Simulation summary

monoclinic LiPrO2 in P2_1/c | r²SCAN | heat of formation: -3.0 eV atom⁻¹
orthorhombic Sr2Cu3Sn5 in Ibam, (101)-oriented surface | r²SCAN | work function Φ: 3.9 eV
rhombohedral InGeTe in R-3m | r²SCAN+rVV10 | heat of formation: -0.3 eV atom⁻¹
hexagonal Ta2GeC in P6_3/mmc, face: (1 0 0) | r²SCAN | surface energy of the most stable (100) termination: 1.99 J/m2
orthorhombic Hf3Sn in Cmcm | r²SCAN+rVV10 | volumetric mass density: 12.81 g/cm³ | formation energy with respect to competing phases: 29 meV atom⁻¹ | energy of cohesion: 6.17 eV atom⁻¹ | density of states at the Fermi energy: 0.60 per eV per atom
rhombohedral CuSnPTe in R3m, (0001)-oriented surface, slab: large | r²SCAN | hydrogen adsorption energy calculated with the r²SCAN functional: 0.13 eV
tetragonal Th2MgGe2 in P4/mbm, (211)-oriented surface | r²SCAN | surface energy γ: 1.2 J/m2
orthorhombic LaSnBi in Cmcm, (150)-oriented surface | r²SCAN+rVV10 | work function Φ: 3.9 eV
FeRu16Si15 in Fm-3m, (331) surface | r²SCAN | surface energy γ: 2.1 J/m2
orthorhombic Y2AsS in Pnma | r²SCAN | magnetization M: 0.0 μB per atom
alpha-Sr2VO4 in I4/mmm | r²SCAN | shear modulus: 78 GPa | E: 200 GPa
hexagonal LiI | HSE | calculated Eg: 5.5 eV [experimental value: LiI (P63mc): optical gap 6.12 eV (film, exciton spectrum)]
orthorhombic NbSi in Pnma, (110)-oriented surface | r²SCAN+rVV10 | work function Φ: 4.2 eV
triclinic Ba8Cr7AsF40 in P1 | r²SCAN+U (remark: the magnetic order is undecided) | magnetization M: 0.1 μB per atom
orthorhombic LiZn3Ga in Cmcm, pair: Ga Zn | PET-MAD, in a cluster expansion on structures that the potential relaxed and DFT didn't | E_ord (MLIP-CE): 13 meV atom⁻¹
hexagonal Tm3NiAl3Si2 in P-62m | r²SCAN+rVV10 | equilibrium crystal shape (ECS) elongation: 1.2 | equilibrium morphology flatness: 1 | percentage of total facet area from the dominant form in the equilibrium morphology: 47 % | weighted surface energy of the Wulff shape: 1.64 J/m2 | formation energy of a 5 nm nanoparticle: -0.571 eV atom⁻¹ | Wulff shape sphericity Ψ: 0.96
hexagonal Th2Mn12P7 in P-6 | r²SCAN | heat of formation: -0.7 eV atom⁻¹
tetragonal WMoSi4 in P4/mmm | r²SCAN | shear modulus: 202 GPa | E: 468 GPa
rhombohedral Y2SiTe in R-3m, (10-14)-oriented surface | r²SCAN+rVV10 | work function Φ: 4.0 eV
monoclinic InTaO4 in C2/c | r²SCAN | magnetization M: 0.0 μB per atom
monoclinic Ca2CrTaO6 in P2_1/c, (11-2)-oriented surface | r²SCAN | surface energy γ: 1.6 J/m2
NaV4O8 in Cm | HSE | calculated min. direct gap: 1.38 eV
orthorhombic CdAlBiTe in Pmn2_1 | evGW0 from r²SCAN | evGW0 direct band gap: 0.83 eV
orthorhombic MgCd3S4 in Pmn2_1 | HSE06+D3 | heat of formation: -1.0 eV atom⁻¹